First-principles data

Calculations on Ru2TaVO8 (Imm2) with r2SCAN yield a longest distance from V to its first shell of neighbours of 2.019 Å. With PBEsol, we obtain for Sr$_2$HfNiO$_6$ (P4/mmm, No. 123) an energy of formation of -2.53 eV/atom. Calculations on Ru$_4$Ni$_5$ (I4/mmm, No. 139) (constrained to the Ru$_4$Ir$_5$ lattice) with r2SCAN yield a net moment of 0.64 μB/atom. With HSE06, we obtain for CsMg$_4$SbAs$_2$ (P4/mmm, No. 123) ((100) biaxial strain, ε$_∥$ = +2%, ε$_⊥$ = 0) a calculated band gap of 1.53 eV. Calculations on Mg$_2$GdLi (I4/mmm, No. 139) (constrained to the Mg$_2$GdAg lattice) with PBEsol yield a density of states within about 0.4 eV of the Fermi level of 0.930 states/eV per atom and a largest spin moment on one atom of 6.989 μB. With M06-2X, we obtain for C$_{14}$H$_{12}$O$_8$S$_4$ (P$\bar{1}$, No. 2) a calculated band gap of 4.00 eV. With LDA, we obtain for C4H12Al2B12Cl12 (P21/c) a calculated band gap of 3.18 eV. With r2SCAN, we obtain for Pd$_6$AgAuZn$_4$ (I4/mmm, No. 139) an energy of formation of -0.47 eV/atom. Calculations on BaPb$_5$ (P6/mmm, No. 191) (constrained to the BaSn$_5$ lattice) with HSE06 (remark: doubtful) yield a density of states within about 0.2 eV of the Fermi level of 0.367 states/eV per atom. Calculations on YbMn2Sn2 (I4/mmm) (on the lattice of YbMn2Ge2) with r2SCAN (remark: 4f levels left out) yield a calculated band gap of 0.00 eV. Calculations on In$_3$BN$_3$Sb (P3m1, No. 156) with r²SCAN+rVV10 yield a density of 6.513 g/cm³, a mean distance to the nearest neighbour of 2.018 Å, a lattice constant a of 3.236 Å, a lattice constant c of 14.59 Å and a mean distance from the B site to its 4 nearest neighbours of 1.820 Å. Calculations on C$_{28}$H$_{22}$O$_2$S$_4$ (P2$_1$/c, No. 14) (external pressure of 2 GPa) with DD-r²SCANH yield a calculated band gap of 1.86 eV. Calculations on scheelite-type CaMoO4 (I41/a) (+2.25% shear strain between [110] and [001]) with vdW-DF2 yield a calculated band gap of 3.16 eV. In the lab, unstrained CaMoO4 (I41/a) shows a band gap of 3.87 eV (powder, optical band gap). With PBEsol, we obtain for FeCoCl3I (P1) a density of 3.367 g/cm³, a mean distance to the nearest neighbour of 2.283 Å, a lattice constant a of 5.674 Å, a lattice constant b of 5.946 Å, a lattice constant c of 6.387 Å and a mean distance from the Fe site to its 4 nearest neighbours of 2.324 Å. With r²SCAN+D3(BJ), we obtain for Cu3AsSe4 (P-43m) (remark: doubtful: it includes the strain energy of another functional's geometry) an energy of formation of -0.16 eV/atom. In experiments on Cu3AsSe4 (I-42m), the formation enthalpy is -146.3 kJ/mol (powder, 298 K, EMF). Calculations on C4MnNS5 (C2/c) with HSE06+D3(BJ) yield a calculated smallest direct gap of 2.022 eV and a hole mass (harmonic mean over directions) of 2.715 m_e. With LAK, we obtain for Ga4Sb3N (Pm-3m) an energy of formation of 0.60 eV/atom. Calculations on LiRhSi$_2$ (P4/nmm, No. 129) with SevenNet-l3i5 (machine-learned potential) (remark: without LO-TO splitting) yield a top optical phonon of 393 cm-1. Calculations on Cd3HgS4 (Amm2) (+1.5% biaxial strain in the (010) plane) with LDA yield a volume of 25.0 Å³/atom. Calculations on HfSn3S8 (P3m1) (on the lattice of TiSn3S8) with rev-vdW-DF2 yield a hole mass (harmonic mean over directions) of 1.119 m_e. Calculations on MnPd$_2$Al (P4/mmm, No. 123) with LDA (remark: not the ground state) yield an energy of formation of -0.45 eV/atom. With r2SCAN, we obtain for Li$_3$Ge (Fm$\bar{3}$m, No. 225) an energy of formation of -0.35 eV/atom. Calculations on Ce$_2$Ir$_3$PdSi$_4$ (P$\bar{4}$m2, No. 115) (external pressure of 5 GPa) with HSE12 yield a calculated band gap of 0.00 eV. With PET-OMat-S (machine-learned potential), we obtain for V$_2$NbB$_4$ (Immm, No. 71) a volume of 9.3 Å³/atom.